Simulation summary

| Formula | Space group | System | measured | Theory | Remark | Result |
|---|---|---|---|---|---|---|
| Y₄AsP₂Se | P2/m, no. 10 | - | - | PET-MAD-S 1.6 (machine-learned potential) | - | G_Hill 53.38 GPa; E_Hill 129.9 GPa; Hill-averaged Poisson ratio 0.216; longitudinal wave velocity of the polycrystalline aggregate 5.423 km s⁻¹; transverse elastic wave velocity in the polycrystal 3.262 km s⁻¹; Debye temperature from elastic constants 374.2 K |
| C7H5Br2NO2 | P-1 | - | - | r²SCAN+D3(BJ) | - | theoretical energy gap 2.90 eV |
| R-niobium pentoxide | - | ε_biax = -2% in the (010) plane | Nb2O5 (α): electron mass = 4 m_e (oxygen-deficient, n-type, Seebeck effect) | r2SCAN meta-GGA | - | me* 0.59 m_e |
| C₁₀H₆Br₆N₂O₂ | P1̄, no. 2 | - | - | rVV10 | - | bulk modulus B0 12 GPa |
| Al₃N₂As | I4̄m2, no. 119 | ε_biax = +1.5% in the (001) plane | - | DFT-LDA | - | volume 13.5 Å^3/atom |
| Mg₂AsN₃ | Cmc2₁, no. 36 | +1.12% shear, axes [100] and [001] | - | AM05 | - | theoretical min. direct gap 2.923 eV |
| Hg₃S₂Te | Cm, no. 8 | - | - | r2SCAN meta-GGA | - | volumetric mass density 7.560 g/cm3; average nearest-neighbor distance ⟨dNN⟩ 2.617 Å |
| CrMnPt4Al2 | P4/mmm | - | - | WC | not the ground state | volume 14.3 Å^3/atom |
| HfZrSn2O8 | P422 | - | - | PET-OMat-S (machine-learned potential) | - | volume 11.5 Å^3/atom |
| intermetallic Nb₂Ti₃V₄ | P3̄m1, no. 164 | ε_biax = +2% in the (0001) plane | - | HSE06 hybrid DFT | - | density of electronic states g(E) within roughly 0.2 eV on either side of the Fermi level 0.631 states/eV per atom; E_strain 11.41 meV per atom; mean in-plane normal stress in the tension-positive convention 5.839 GPa |
| CaInI3 | Cmcm | - | - | r²SCAN+rVV10 | - | volumetric mass density 4.591 g/cm3; average nearest-neighbor distance ⟨dNN⟩ 3.161 Å; lattice constant a 4.522 Å; unit-cell edge length b 14.83 Å; c 11.55 Å; shortest distance between indium and a neighbouring atom 3.373 Å |
| zinc nickel oxide (ZnNiO₂) | Pmmm, no. 47 | - | - | AM05 | doubtful: it includes the strain energy of another functional's geometry | formation enthalpy -0.96 eV per atom |
| NiAs-type magnesium telluride | - | - | MgTe (P63mc): volume = 32.42 Å³/atom (diffraction) | r2SCAN meta-GGA | - | volume 26.3 Å^3/atom |
| PbGe₃Si₁₄C₂ | Pm, no. 6 | ε_biax = +2% in the (100) plane | - | GGA-PBEsol | - | volume 19.9 Å^3/atom |
| Pb₇SnS₆Se₂ | C2/m, no. 12 | ε_biax = -0.5% in the (100) plane | - | HSE06 hybrid DFT | - | volume 26.8 Å^3/atom |
| La₅PSb₄ | I4/mmm, no. 139 | ε_biax = +2.4% in the (001) plane | - | PET-OMat-S (machine-learned potential) | - | E_strain 15.17 meV per atom; mean in-plane normal stress in the tension-positive convention 2.820 GPa |
| TaRh3Co3Al | Amm2 | - | - | AM05 | doubtful: it includes the strain energy of another functional's geometry | formation enthalpy -0.30 eV per atom |
| HfTaW₆S₁₂Se₄ | Imm2, no. 44 | - | - | rVV10 | - | density of electronic states g(E) within roughly 0.4 eV on either side of the Fermi level 0.202 states/eV per atom |
| SiBr₄ (silicon tetrabromide) | C2/c, no. 15 | - | - | r²SCAN+rVV10 | - | median photon energy hν for optical transitions 9.568 eV |
| intermetallic V₂Cu₅Ni | P4̄m2, no. 115 | - | - | DFT-LDA | - | formation enthalpy 0.10 eV per atom |
| NaBSe₂ | I4̄2d, no. 122 | - | - | PET-OMat-S (machine-learned potential) | - | volume 20.2 Å^3/atom |
| BaOsGeO₆ | P312, no. 149 | - | - | HSE06 hybrid DFT | doubtful: it includes the strain energy of another functional's geometry | formation enthalpy -1.69 eV per atom |
| Fe3Zn | I4/mmm | - | - | DFT-LDA | doubtful: it includes the strain energy of another functional's geometry | formation enthalpy 0.08 eV per atom |
| Sr₅N₂Se₂ | C2/m, no. 12 | P = 4 GPa | - | PET-OMat-S (machine-learned potential) | - | volume 24.9 Å^3/atom |
| Mg5Lu | P4/mmm | - | - | optPBE-vdW | - | density of electronic states g(E) within roughly 0.2 eV on either side of the Fermi level 0.486 states/eV per atom |
| cadmium mercury telluride (Cd₃HgTe₄) | Pm3̄m, no. 221 | - | - | r2SCAN meta-GGA | - | volumetric mass density 7.721 g/cm3; average nearest-neighbor distance ⟨dNN⟩ 3.043 Å; lattice constant a 6.086 Å; average of the 6 shortest interatomic distances from the Hg site 3.043 Å |
| sodium bismuth tantalum oxide (NaBi₂TaO₆) | R3, no. 146 | R3 ordered phase, 50% dissimilar pairs | - | HSEsol | doubtful: it includes the strain energy of another functional's geometry | relative energy taking the R3 atomic ordering with 100% unlike-species pairs as zero 29.92 meV per atom |
| Mg₃Hg₃Se₅Te | P3m1, no. 156 | lattice fixed to that of Cd₃Hg₃Se₅Te | - | r2SCAN meta-GGA | - | G_Hill 15.52 GPa; E_Hill 41.05 GPa; elastic stiffness constant C11 64.44 GPa; elastic stiffness constant C12 29.18 GPa; elastic stiffness constant C13 23.43 GPa; elastic stiffness constant C33 67.13 GPa |
| Fe₂WCSn | P4/mmm, no. 123 | - | - | HSE06 hybrid DFT | - | volume 13.5 Å^3/atom |
| calcium manganese fluoride (CaMnF₆) | C2/m, no. 12 | - | - | PET-OMat-S+D3(BJ) (machine-learned potential) | - | Debye temperature from elastic constants 358.7 K |
| intermetallic Sc₅Co | C2/m, no. 12 | ε_biax = -0.5% in the (001) plane | - | GGA-PBEsol | - | density of electronic states g(E) within roughly 0.2 eV on either side of the Fermi level 1.315 states/eV per atom; E_strain 0.531 meV per atom; mean in-plane normal stress in the tension-positive convention -0.684 GPa |
| MoCr2AlC2 | P63/mmc | - | - | GGA-PBEsol | - | formation enthalpy -0.13 eV per atom |